Formula, Space group, Case, Method, Remark, Result, experimental value
CuZn₂GaTe₄, I-42m, +0.8% biaxial strain parallel to (100), Hartree-Fock, -, lowest zone-centre optic mode frequency (negative when imaginary) 59.36 cm-1, -
Hf₂TaIn, P4/mmm, -, DFT-HSE06, -, lowest zone-centre optic mode frequency (negative when imaginary) 110.2 cm-1, -
V₂W, P-3m1, -, DFT-PBEsol, -, lowest zone-centre optic mode frequency (negative when imaginary) 195.9 cm-1; phonon-limited basal-plane resistivity at room temperature 13.73 uOhm cm; c-axis electron-phonon resistivity at room temperature 14.64 uOhm cm; electron-phonon coupling constant λ 0.610; electron mean free path (EMFP) at room temperature 4.595 nm, -
Mo₄InB₂P, P-6m2, -, DFT-PBEsol, -, lowest zone-centre optic mode frequency (negative when imaginary) 78.07 cm-1; phonon-limited basal-plane resistivity at room temperature 21.01 uOhm cm; c-axis electron-phonon resistivity at room temperature 100.1 uOhm cm; electron-phonon coupling constant λ 0.560; electron mean free path (EMFP) at room temperature 4.633 nm, -
AcLuS₃, Cmcm, constrained to the AcLuSe₃ lattice, DFT-r2SCAN, -, lowest zone-centre optic mode frequency (negative when imaginary) 44.09 cm-1, -
Li₂InAlSeS₃, P1, -, DFT-r2SCAN, -, lowest zone-centre optic mode frequency (negative when imaginary) 89.82 cm-1; mean high-frequency relative permittivity 4.500; zero-frequency electronic refractive index (directional average) 2.121, -
Ti₂CuSn, P4/mmm, -, SevenNet-l3i5 (machine-learned potential), -, lowest zone-centre optic mode frequency (negative when imaginary) 107.5 cm-1, -
Li2BaCaAs2, P-3m1, on the lattice of Li2BaCaP2, PBE0, -, lowest zone-centre optic mode frequency (negative when imaginary) 85.94 cm-1, -
GaAlBN₃, Imm2, -, DFT-r2SCAN, -, lowest zone-centre optic mode frequency (negative when imaginary) 209.0 cm-1, -
Ca3AuN, Pm-3m, -2.4% uniaxial strain along [001], DFT-r2SCAN, -, lowest zone-centre optic mode frequency (negative when imaginary) 73.17 cm-1, -
HfSiGe2O8, Cmmm, -, DFT-PBEsol, -, lowest zone-centre optic mode frequency (negative when imaginary) 49.08 cm-1; mean high-frequency relative permittivity 4.449; zero-frequency electronic refractive index (directional average) 2.109, -
TaPt₂SSe₅, P3m1, under 2 GPa, rVV10, -, lowest zone-centre optic mode frequency (negative when imaginary) 27.44 cm-1, -
Li2O, Fm-3m, -4.5% biaxial strain in the (110) plane, DFT-PBEsol, -, "lowest zone-centre optic mode frequency (negative when imaginary) 449.8 cm-1; lattice thermal conductivity at room temperature, averaged over x, y and z 31.10 W/mK; isotropic average of the lattice thermal conductivity tensor at room temperature in the absence of isotopic disorder 32.42 W/mK", -
PbHg₄S₄Se, R3m, constrained to the CdHg₄S₄Se lattice, PET-OMAD-S (machine-learned potential), -, lowest zone-centre optic mode frequency (negative when imaginary) -25.01 cm-1, -
LaNb2Ru3, P4/mmm, +1.6% biaxial strain in the (100) plane, SevenNet-0 (machine-learned potential), -, lowest zone-centre optic mode frequency (negative when imaginary) 39.79 cm-1, -
Ge, C2/m, -, DFT-r2SCAN, -, "lowest zone-centre optic mode frequency (negative when imaginary) 58.31 cm-1; lattice thermal conductivity at room temperature, averaged over x, y and z 23.36 W/mK; isotropic average of the lattice thermal conductivity tensor at room temperature in the absence of isotopic disorder 25.47 W/mK", "Ge (cubic, Fd-3m): thermal conductivity = 0.58 W/(cm K) (300 K)"
Ba₃Mn₂O₅, Immm, -, DFT-PBEsol, not the ground state, lowest zone-centre optic mode frequency (negative when imaginary) 74.65 cm-1, -
FeIr₂Rh, I-4m2, under 6 GPa, PET-OMat-S (machine-learned potential), -, lowest zone-centre optic mode frequency (negative when imaginary) 143.1 cm-1, -
ScCuAl₂, P4/mmm, -, PET-OMat-S (machine-learned potential), -, lowest zone-centre optic mode frequency (negative when imaginary) 115.7 cm-1, -
Cd4HgSSe4, R3m, "+1.6% biaxial strain in the (0001) plane, other dimensions held", Stillinger-Weber (force field), -, lowest zone-centre optic mode frequency (negative when imaginary) 36.51 cm-1, -
Mo₃Ni₂, C2/m, constrained to the Fe₃Ni₂ lattice, DFT-PBEsol, -, lowest zone-centre optic mode frequency (negative when imaginary) 125.7 cm-1, -
Cs3Rb2AgSb2, R-3m, -, DFT-r2SCAN, -, lowest zone-centre optic mode frequency (negative when imaginary) 31.48 cm-1; mean high-frequency relative permittivity 6.049; zero-frequency electronic refractive index (directional average) 2.459, -
RbAuH2, R-3m, -, PET-MAD-S 1.6 (machine-learned potential), doubtful: it relaxed to a cell whose proportions differ from the given one's by over 8%, lowest zone-centre optic mode frequency (negative when imaginary) 60.38 cm-1, -
MoAs2, C2/m, +6.75% shear strain between [001] and [010], PET-MAD-S 1.6 (machine-learned potential), -, lowest zone-centre optic mode frequency (negative when imaginary) 127.1 cm-1, -
Ruddlesden–Popper Sr₄Ti₃O₁₀, -, +0.8% biaxial strain parallel to (110), DFT-r2SCAN, -, lowest zone-centre optic mode frequency (negative when imaginary) -53.93 cm-1; mean high-frequency relative permittivity 5.098; zero-frequency electronic refractive index (directional average) 2.258, "unstrained Sr4Ti3O10 (I4/mmm): electronic permittivity = 4.7 (powder, infrared reflectivity fit)"
LuCo4Au, F-43m, -, DFT-r2SCAN, -, lowest zone-centre optic mode frequency (negative when imaginary) 90.71 cm-1, -
Ti₆AgTe₂, P-62m, -, DFT-PBEsol, -, lowest zone-centre optic mode frequency (negative when imaginary) 79.34 cm-1; phonon-limited basal-plane resistivity at room temperature 311.1 uOhm cm; c-axis electron-phonon resistivity at room temperature 30.18 uOhm cm; electron-phonon coupling constant λ 0.334; electron mean free path (EMFP) at room temperature 3.372 nm, -
RbTcF₆, Fm-3m, +2% biaxial strain parallel to (110), DFT-PBEsol, -, lowest zone-centre optic mode frequency (negative when imaginary) 11.93 cm-1, -
SrCa3Rh, Pm-3m, -, BEEF-vdW, -, lowest zone-centre optic mode frequency (negative when imaginary) 46.03 cm-1, -
Ca₂Al₂S₂Se₃, P-3m1, -, r2SCAN+D3(BJ), -, lowest zone-centre optic mode frequency (negative when imaginary) 40.48 cm-1, -
Ba4O3, P-43m, +3.6% biaxial strain in the (111) plane, DFT-HSE06, -, lowest zone-centre optic mode frequency (negative when imaginary) 77.46 cm-1, -
ScTe, P6₃/mmc, +0.8% biaxial strain parallel to (0001), DFT-r2SCAN, -, lowest zone-centre optic mode frequency (negative when imaginary) 74.75 cm-1, -